DFT results

DFT (r2SCAN) run on CdAuSi3As5 in No. 1 finished: cell volume per atom = 23 Å3/atom
hybrid DFT (HSE06) run on LiLuS2 in R-3m finished: calculated minimum vertical gap between the valence and conduction bands = 4.23 eV, theoretical density = 5.25 g cm⁻³, signed distance to the hull of all other phases (positive above) = -64 meV per atom
hybrid DFT (HSE06) run on TaSi2PN6 in No. 2 finished: calculated minimum vertical gap between the valence and conduction bands = 2.75 eV
r2SCAN+rVV10 run on AuCl in No. 141 finished: cell volume per atom = 24 Å3/atom
DFT (PBE) run on Pb4O13S3 in No. 82 finished: magnetic moment per atom = 0.0 μB per atom
hybrid DFT (HSE06) run on Ti4Pb2O9F2 in No. 12 finished: calculated minimum vertical gap between the valence and conduction bands = 4.08 eV
DFT (r2SCAN) run on thortveitite-type Mn2As2O7 finished: cell volume per atom = 13 Å3/atom; vs experimental value: volume = 12.57 Å³/atom (295 K, diffraction)
r2SCANh run on beta-AlAgO2 finished: calculated minimum vertical gap between the valence and conduction bands = 2.35 eV, theoretical density = 5.47 g cm⁻³, signed distance to the hull of all other phases (positive above) = 66 meV per atom
hybrid DFT (HSE06) run on TlI7 in No. 11 finished: calculated minimum vertical gap between the valence and conduction bands = 1.75 eV
DFT (r2SCAN) run on Rh2LaSi2 in No. 139 finished: cell volume per atom = 18 Å3/atom
DFT (r2SCAN) run on LiCo2S4 in Fd-3m finished: ΔE_f = -0.6 eV/atom
DFT (r2SCAN) run on PtTi5Sb3 in No. 193 finished: cell volume per atom = 18 Å3/atom
hybrid DFT (HSE06) run on Rb2RaMgBr6 in Fm-3m finished: calculated minimum vertical gap between the valence and conduction bands = 4.87 eV
r2SCAN+U run on NiCdCs2F6 in No. 225 finished: calculated minimum vertical gap between the valence and conduction bands = 4.46 eV
r2SCAN+rVV10 run on SnLi2Br6 in No. 148 finished: theoretical density = 4.24 g cm⁻³, signed distance to the hull of all other phases (positive above) = -26 meV per atom, cohesive energy per atom = 2.93 eV/atom
r2SCAN+D4 run on AuBiF8 in No. 2 finished: cell volume per atom = 16 Å3/atom